Simulation summary

At the DFT-PBEsol level, Au2CuSbSe4 (space group I-42m) (at 0.5 GPa) (remark: without LO-TO splitting) shows a highest-frequency Γ mode without LO–TO splitting of 203 cm⁻¹.
At the DFT-r2SCAN level, In3AlAs2Sb2 (space group P3m1) (-2% uniaxial strain along [0001]) (remark: without LO-TO splitting) shows a highest-frequency Γ mode without LO–TO splitting of 345 cm⁻¹.
According to DFT-r2SCAN, ordered Mg0.4Cd0.6S0.2Se0.8 (space group R3m, rhombohedral) (-0.75% biaxial strain in the (0001) plane) (remark: without LO-TO splitting) has a highest-frequency Γ mode without LO–TO splitting of 333 cm⁻¹.
Experimentally, unstrained ZnS (F-43m) has a highest zone-centre phonon of 277.5 cm⁻¹ (16 K, Raman scattering). At the DFT-HSE06 level, zinc(II) sulfide (ZnS) (space group P3m1, trigonal) (-1% biaxial strain in the (10-10) plane) (remark: without LO-TO splitting) shows a highest-frequency Γ mode without LO–TO splitting of 349 cm⁻¹.
At the PET-OMat-S (machine-learned potential) level, TiAl3-type InPd3 (+2.25% uniaxial strain along [110]) (remark: without LO-TO splitting) shows a highest-frequency Γ mode without LO–TO splitting of 189 cm⁻¹.
At the DFT-PBEsol level, ordered Hf0.5Ti0.5Au (space group P4mm, tetragonal) (remark: without LO-TO splitting) shows a highest-frequency Γ mode without LO–TO splitting of 254 cm⁻¹.
According to DFT-PBEsol, Ni4Pt (space group I4/m, tetragonal) (remark: without LO-TO splitting) has a highest-frequency Γ mode without LO–TO splitting of 262 cm⁻¹.
According to DFT-PBEsol, Al3PdZr2 (space group R-3m, rhombohedral) (+3% uniaxial strain along [1-100], other dimensions held) (remark: without LO-TO splitting) has a highest-frequency Γ mode without LO–TO splitting of 429 cm⁻¹.
According to rVV10, Hf2ZrMoSe8 (space group C2/m) (remark: not the ground state; without LO-TO splitting) has a highest-frequency Γ mode without LO–TO splitting of 228 cm⁻¹.
At the DFT-r2SCAN level, Rb4HIBr2 (space group P2/m, monoclinic) (remark: without LO-TO splitting) shows a highest-frequency Γ mode without LO–TO splitting of 385 cm⁻¹.
At the DFT-PBEsol level, Al2ZnCuAu2Ti2 (space group P-4m2, tetragonal) (remark: without LO-TO splitting) shows a highest-frequency Γ mode without LO–TO splitting of 287 cm⁻¹.
At the DFT-r2SCAN level, Gd3AlC (space group Pm-3m) (-3.6% biaxial strain in the (001) plane) (remark: without LO-TO splitting) shows a highest-frequency Γ mode without LO–TO splitting of 335 cm⁻¹.
According to DFT-PBEsol, MnIn12 (space group Im-3) (remark: without LO-TO splitting) has a highest-frequency Γ mode without LO–TO splitting of 122 cm⁻¹.
According to DFT-PBEsol, ScCsS2 (space group P63/mmc, hexagonal) (remark: without LO-TO splitting) has a highest-frequency Γ mode without LO–TO splitting of 357 cm⁻¹.
When unstrained NbS2 (3-layer polytype, R3m) is measured, the highest zone-centre phonon is 450 cm⁻¹ (Raman spectroscopy). At the r2SCAN+D3(BJ) level, 3R-niobium(IV) sulfide (space group R3m, rhombohedral) (+1.5% shear strain between [11-20] and [0001]) (remark: without LO-TO splitting) shows a highest-frequency Γ mode without LO–TO splitting of 392 cm⁻¹.
At the DFT-r2SCAN level, YAgSe2 (space group C2/m) (remark: without LO-TO splitting) shows a highest-frequency Γ mode without LO–TO splitting of 204 cm⁻¹.
At the MACE-MPA-0 (machine-learned potential) level, CsPN2 (space group Fd-3m) (remark: without LO-TO splitting) shows a highest-frequency Γ mode without LO–TO splitting of 1009 cm⁻¹.
According to DFT-r2SCAN, PtNbSi (space group Pnma, orthorhombic) (remark: without LO-TO splitting) has a highest-frequency Γ mode without LO–TO splitting of 425 cm⁻¹.
Experiment gives unstrained Te (P3221) a highest zone-centre phonon of 142 cm⁻¹ (Raman). At the DFT-PBEsol level, tellurium (Te) (space group P3121, trigonal) (+1% uniaxial strain along [0001]) (remark: doubtful: it relaxed to a cell whose proportions differ from the given one's by over 8%; without LO-TO splitting) shows a highest-frequency Γ mode without LO–TO splitting of 124 cm⁻¹.
At the r2SCAN+rVV10 level, ordered TiS1.25Te0.75 (space group P3m1, trigonal) (remark: without LO-TO splitting) shows a highest-frequency Γ mode without LO–TO splitting of 370 cm⁻¹.
At the DFT-PBEsol level, Ga2Al3P3As2 (space group Imm2) (remark: without LO-TO splitting) shows a highest-frequency Γ mode without LO–TO splitting of 427 cm⁻¹.
According to DFT-HSE06, ordered In0.5Ga0.25Al0.25P (space group Pm, monoclinic) (-1% uniaxial strain along [010]) (remark: without LO-TO splitting) has a highest-frequency Γ mode without LO–TO splitting of 425 cm⁻¹.
At the DFT-PBEsol level, Zn5Au (space group P-62m, hexagonal) (remark: without LO-TO splitting) shows a highest-frequency Γ mode without LO–TO splitting of 205 cm⁻¹.
At the r2SCAN+D3(BJ) level, CuC2NH2Br (space group P-1, triclinic) (+2.4% biaxial strain in the (010) plane, other dimensions held) (remark: without LO-TO splitting) shows a highest-frequency Γ mode without LO–TO splitting of 3189 cm⁻¹.
At the DFT-PBEsol level, Ga5P2As2Sb (space group R3m) (remark: without LO-TO splitting) shows a highest-frequency Γ mode without LO–TO splitting of 358 cm⁻¹.
At the HSE06+D3 level, In2Ca2S5 (space group P-3m1, trigonal) (+1.6% biaxial strain in the (0001) plane, other dimensions held) (remark: without LO-TO splitting) shows a highest-frequency Γ mode without LO–TO splitting of 417 cm⁻¹.
According to DFT-PBEsol, TlCsGeCl5Br (space group Imm2, orthorhombic) (remark: without LO-TO splitting) has a highest-frequency Γ mode without LO–TO splitting of 297 cm⁻¹.
At the DFT-r2SCAN level, InBAl3Sb5 (space group Imm2) (remark: without LO-TO splitting) shows a highest-frequency Γ mode without LO–TO splitting of 483 cm⁻¹.
At the DFT-PBEsol level, Sc2NiZn (space group Amm2) (remark: without LO-TO splitting) shows a highest-frequency Γ mode without LO–TO splitting of 261 cm⁻¹.
When P (orthorhombic A17 black phosphorus, Cmce) at ambient pressure is measured, the highest zone-centre phonon is 467 cm⁻¹ (Raman). At the r2SCAN+D3(BJ) level, elemental phosphorus (P) (space group R-3m, rhombohedral) (at 2 GPa) (remark: without LO-TO splitting) shows a highest-frequency Γ mode without LO–TO splitting of 615 cm⁻¹.
At the DFT-PBEsol level, Al3Mg3Sb3SO2 (space group Cm, monoclinic) (on the lattice of Cd3Al3Sb3SO2) (remark: without LO-TO splitting) shows a highest-frequency Γ mode without LO–TO splitting of 634 cm⁻¹.
At the PET-MAD-S 1.6 (machine-learned potential) level, ordered Mg0.8Hg0.2O (space group I4/m, tetragonal) (remark: without LO-TO splitting) shows a highest-frequency Γ mode without LO–TO splitting of 587 cm⁻¹.